Computed values

| formula | space group | case | measured | functional | remark | result |
|---|---|---|---|---|---|---|
| w-BN | P6_3mc | neutral vacant N site, supercell of 48 atoms, under nitrogen-rich conditions | - | PBE | - | formation energy 7.73 eV |
| C54-TiSi2 (001) surface | - | thickness t = 8.5 Å | - | PET-MAD-S 1.6 (machine-learned potential) | - | surface energy 1.95 J/m2 |
| cadmium mercury telluride Cd2HgTe3 | I-4m2 | neutral vacant Cd site, 30-atom supercell | - | r2SCAN | - | mean outward shift of the defect site's first shell of neighbours -0.241 Å; largest shift of a host atom 0.255 Å |
| Ga2AlSbAs2 | Imm2 | - | - | PET-OMat-S (machine-learned potential) | - | volume 25.8 Å³/atom |
| platinum germanide Pt3Ge | C2/m | (010) surface, thickness t = 3.9 Å | - | PBE | doubtful: it includes the strain energy of another functional's geometry | surface energy 1.68 J/m2 |
| SnPtS2Se2 | Pm | two-dimensional (2D) nanosheet, 2 ML | - | LDA | - | hole mass (harmonic mean over directions) 0.468 m_e |
| indium scandium aluminum oxide InScAl2O6 | P2_1/c | (001) surface, thickness t = 7.7 Å | - | PBEsol0 | - | calculated smallest direct gap 3.538 eV |
| sodium niobium tungsten oxide NaNbWO6 | R3 | - | - | PBE | - | lattice constant a 5.497 Å; lattice constant c 13.65 Å |
| Zn4S3Te | P3m1 | (11-20) surface, 9.8 Å film | - | PET-OMat-S (machine-learned potential) | - | surface energy 0.21 J/m2 |
| ordered W0.75Mo0.25S2 | P-6m2 | neutral vacant S site (site 2 of 4), 48-atom supercell, referenced to the pure elements | - | rev-vdW-DF2 | doubtful: it includes the strain energy of another functional's geometry | formation energy 3.41 eV |
| Sb3O7F | Cmmm | - | - | LDA | - | volume 12.4 Å³/atom |
| ordered Hf0.5Zr0.5NCl | - | neutral vacant Hf site in a sheet, 24-atom supercell, referenced to the pure elements | - | SevenNet-0 (machine-learned potential) | - | formation energy 11.19 eV |
| ordered Al0.5Ga0.5P0.5As0.5 | Pmc2_1 | - | - | MACE-MPA-0 (machine-learned potential) | - | energy of mixing from Al2PAs and Ga2PAs in the Pmc21 structure -2.183 meV/atom |
| β-Si3N4 (0001) surface | P6_3/m | thickness t = 7.2 Å | Si3N4 (amorphous): electron affinity 2.1 eV | LDA | - | electron affinity 4.13 eV |
| intermetallic AgInSn (11-20) surface | P3m1 | thickness t = 5.2 Å | - | r2SCAN | - | calculated band gap 0.00 eV |
| ilmenite-type ZnGeO3 (11-20) surface | - | thickness t = 5.0 Å | - | PBEsol | - | mean distance to the nearest neighbour 1.856 Å; distance between the film's outermost nuclei 4.217 Å; shortest distance between two atoms 1.790 Å |
| TaB2 | Cmmm | - | TaB2 (P6/mmm): volume 8.98 Å³/atom (diffraction) | PBE | - | volume 9.2 Å³/atom |
| PdCoO2 delafossite | - | - | - | PBE | doubtful | density of states within about 0.2 eV of the Fermi level 0.206 states/eV per atom |
| niobium tantalum oxide NbTa2O6 | P-3m1 | - | - | MACE-MPA-0 (machine-learned potential) | doubtful: it relaxed to a cell whose proportions differ from the given one's by over 8% | formation energy -2.52 eV/atom |
| bct In | - | - | a = 3.25, c = 4.95 Å (A6, body-centred tetragonal cell) | r2SCAN | doubtful: the cell's symmetry or starting geometry may have kept it from a lower structure | lattice constant a 3.396 Å; lattice constant c 4.570 Å |
| SbSeI | Pnma | - | volume 31.15 Å³/atom (diffraction) | PBE+D3 | - | volume 32.6 Å³/atom |
| ordered SrHf0.5Zr0.5O3 (100) surface | I4/m | thickness t = 8.6 Å | - | HSE06 | - | calculated smallest direct gap 5.080 eV |
| potassium magnesium arsenide KMgAs | P6_3mc | - | - | PBEsol | - | formation energy -0.47 eV/atom |
| lithium silver chloride LiAgCl2 | P4/mmm | (110) surface, thickness t = 5.3 Å | - | RPBE | - | ionization potential 5.27 eV |